Calculated properties

Formula & Symmetry & Theory & Volume [Å³ per atom] & measured \\
\hline
α-P4S3 & Pnma & r²SCAN-L & 26 & volume = 24.29 Å³/atom (diffraction) \\